Pd2Al [I4/mmm] | DFT (PBEsol) | electronic density of states near the Fermi level (within about 0.2 eV) 0.323 states/eV per atom | Drude ħω_p (rms average over x, y and z) 6.798 eV | Drude plasma frequency for light polarized in the basal plane 6.623 eV | c-axis unscreened plasma energy 7.134 eV | direction-averaged ρλ 9.970 10⁻¹⁶ Ω m² | ρλ perpendicular to the c-axis 10.13 10⁻¹⁶ Ω m²
orthorhombic LaYRu₂Co₂B₄ [C222, No. 21], +0.75% strain applied along the [100] axis | DFT (PBEsol) | atomic volume 13.6 Å³/atom
trigonal MgAs₂O₆ [P3̄1m, No. 162] | SevenNet-l3i5 (machine-learned potential) | minimum optical phonon frequency ω_min at the Γ point (imaginary modes negative) 168.0 cm^-1
Ti2Ir3Al [P4/mmm] | DFT (PBEsol) | atomic volume 14.2 Å³/atom
monoclinic CaLaZnSbO₆ [Cm, No. 8] | r2SCAN meta-GGA | low-frequency dielectric constant 25.2
monoclinic HgZnTe₂ [Cm, No. 8] | DFT-LDA | E_form -0.26 eV/atom
MnAg2 [P4/nmm] | DFT (PBEsol) (remark: not the ground state) | E_form 0.23 eV/atom
orthorhombic Al₂AsSb [Pmn2₁, No. 31] | PET-OMAD-S (machine-learned potential) | elastic Debye temperature θ_D 308.3 K
tetragonal CdZn₄Te₅ [I4̄m2, No. 119] | DFT (PBEsol) | E_form -0.39 eV/atom
Hg2SeTe [I-42d] | DFT-LDA | atomic volume 30.9 Å³/atom
monoclinic In₂AlGaS₂Te₂ [Pm, No. 6] | DFT-LDA (remark: doubtful: it includes the strain energy of another functional's geometry) | E_form -0.41 eV/atom
trigonal KCu₃SSe [P3m1, No. 156] | HSE06 hybrid DFT | atomic volume 26.0 Å³/atom
tetragonal GaAlN₂ [I4̄2d, No. 122], biaxial ε_∥ = +0.8%, (100) plane | DFT (PBEsol) | atomic volume 11.0 Å³/atom
monoclinic Sc₃AsS₂Se₄ [Cm, No. 8], +2.25% strain applied along the [010] axis | rVV10 | atomic volume 23.6 Å³/atom
Sr4SeS3 [Pm-3m] | r2SCAN meta-GGA | lattice thermal conductivity at room temperature, averaged over x, y and z 9.243 W/mK | κ_l,avg (300 K, no isotope scattering) 9.363 W/mK
orthorhombic LiC₂N₃ [Cmcm, No. 63] | HSE06+D3 | crystal density 1.794 g/cm^3 | mean NN distance 1.352 Å | unit-cell parameter a 3.483 Å | b-axis lattice constant 5.581 Å | lattice parameter c 13.90 Å | average Li-site bond length (2 nearest neighbors) 2.146 Å
trigonal Rh₃PtGa₂ [P3̄m1, No. 164] | DFT (PBEsol) (remark: without LO-TO splitting) | highest-frequency Γ mode without LO–TO splitting 231 cm^-1
InGaAlVAs4 [Pm] | PBEsol+SOC | largest single-site spin moment (m_max) 1.874 μB | magnitude of the largest atomic orbital magnetic moment 0.039 μB
Ca4Cd4SiGe3 [I4mm] | DFT (PBEsol) (remark: without LO-TO splitting) | highest-frequency Γ mode without LO–TO splitting 232 cm^-1
hexagonal Zr₃ZnPtNiAl₃ [P6̄, No. 174] | MACE-MPA-0 (machine-learned potential) | atomic volume 17.1 Å³/atom
BeZnGe2As4 [I-4] | DFT (PBEsol) (remark: doubtful) | ε_∞ (isotropic average) 14.59 | orientationally averaged refractive index in the long-wavelength limit 3.820
cubic La₃ScO [Pm3̄m, No. 221] | r2SCAN meta-GGA | electrical resistivity at 300 K 30.3 uOhm cm
orthorhombic Sr₂CdO₃ [Immm, No. 71] | MACE-MPA-0 (machine-learned potential) | minimum optical phonon frequency ω_min at the Γ point (imaginary modes negative) -67.36 cm^-1
Ba2LaTaO6 [C2/m], -3% biaxial strain in the (001) plane, other dimensions held | evGW0@r2SCAN | computed band gap 5.39 eV
rhombohedral LaFeO3 [R-3c], -2.4% biaxial strain in the (0001) plane | DFT (PBEsol) | electronic density of states near the Fermi level (within about 0.2 eV) 0.552 states/eV per atom | spin polarization near the Fermi level -61.71 % | largest single-site spin moment (m_max) 2.287 μB; vs experimental value: unstrained LaFeO3 (orthorhombic perovskite, Pnma): ordered moment 4.6 μB (for Fe)
orthorhombic LaBr₂Cl [Cmcm, No. 63] | HISS (remark: doubtful) | direction-averaged hole mass m_h (harmonic mean) 0.833 mₑ
rhombohedral Ca₄As₂BrI [R3̄m, No. 166] | r2SCAN0+SOC | computed band gap 3.03 eV
tetragonal Sr₂HfSe₄ [I4/mmm, No. 139] | HSE06 hybrid DFT | computed band gap 0.88 eV
tetragonal YPt₄CuGa₂ [P4/mmm, No. 123] | PET-OMAD-S (machine-learned potential) | bulk modulus K 166 GPa
CsRbNa2S2 [P4mm] | DFT (PBEsol) | minimum optical phonon frequency ω_min at the Γ point (imaginary modes negative) 58.56 cm^-1
Ga5As4Sb [I-4m2] | DFT (PBEsol) | atomic volume 23.8 Å³/atom
tetragonal Sc₅Co₄Cu [P4/mmm, No. 123] | DFT-LDA | electronic density of states near the Fermi level (within about 0.2 eV) 0.543 states/eV per atom